1. K3Cr2P3S12 (space group P2_1/c): PBE0 (remark: it relaxed far from the starting structure) volume 28.5 Å³/atom; vs observed: volume 26.15 Å³/atom (diffraction)